## C14 Fe$_2$Hf in P6$_3$/mmc, #194, +0.75% uniaxial deformation along [0001]
GGA-PBE results
magnetic moment: 1.01 μB per atom
lab value: unstrained Fe2Hf (Fd-3m): saturation moment per atom = 1.12 μB (4.2 K, saturation magnetization)

## Al$_2$CoIr in P4/mmm, #123
vdW-DF-C09 results
magnetic moment: 0.04 μB per atom

## Ni$_2$Pt in I4/mmm, #139
GGA-PBEsol results
magnetic moment: 0.55 μB per atom

## shandite Co$_3$S$_2$Sn$_2$, biaxially strained by -2% in the (11-20) plane
LDA results
magnetic moment: 0.09 μB per atom
lab value: unstrained Co3S2Sn2 (shandite, R-3m): saturation moment per atom = 0.12 μB (single crystal, 5 K, VSM hysteresis loop with fit)

## FeGeHf in P-62m, #189
GGA-PBE results
magnetic moment: 0.28 μB per atom

## Mn$_6$N$_2$PdRu in P4/mmm, #123
GGA-PBEsol results
remark: doubtful
magnetic moment: 1.18 μB per atom

## CrSi$_2$ in Fm-3m, #225
GGA-PBEsol results
magnetic moment: 0.79 μB per atom

## Ag$_6$MnO$_4$ in P6$_3$mc, #186
GGA-PBE results
magnetic moment: 0.17 μB per atom

## NiSiV in F-43m, #216
r²SCAN results
magnetic moment: 0.33 μB per atom

## Ni
r²SCAN results
magnetic moment: 0.68 μB per atom
lab value: saturation moment per atom = 0.606 μB (at absolute zero)

## BrGdO in P4/nmm, #129
TPSS results
magnetic moment: 2.33 μB per atom

## Fe$_2$MnPt in Pmm2, #25, -3% uniaxial deformation along [010]
GGA-PBE results
magnetic moment: 2.27 μB per atom

## FePd2Ge2 in Pmma
GGA-PBE results
magnetic moment: 0.00 μB per atom

## Mn$_3$O$_6$Te in R-3, #148
GGA-PBE results
remark: not the ground state
magnetic moment: 1.50 μB per atom

## Ag$_2$CoCu in P2/m, #10, biaxially strained by -0.8% in the (010) plane
optB88-vdW results
magnetic moment: 0.34 μB per atom

## AuNi in C2/m, #12
GGA-PBEsol results
magnetic moment: 0.17 μB per atom

## Co$_2$RhRu in P3m1, #156
GGA-PBE results
magnetic moment: 0.79 μB per atom

## MnS2 in Pnnm, +4.5% biaxial strain in the (001) plane
GGA-PBE results
magnetic moment: 0.00 μB per atom

## Mn2Fe2Co in Cm
vdW-DF results
remark: doubtful
magnetic moment: 0.34 μB per atom

## MgVPCl in P4/mmm, -1.5% biaxial strain in the (001) plane
GGA-PBE results
magnetic moment: 0.00 μB per atom

## FeLiS$_2$ in P-3m1, #164
WC results
magnetic moment: 0.25 μB per atom

## FeNiPdRh in Pmmm, #47
GGA-PBEsol results
magnetic moment: 1.19 μB per atom

## CdCl$_4$Mn, freestanding sheet, biaxial in-plane strain ε = +2.4%
HSE06 results
magnetic moment: 0.83 μB per atom

## AsMnNa in P4/nmm, #129, biaxially strained by +2.4% in the (110) plane
GGA-PBE results
magnetic moment: 0.00 μB per atom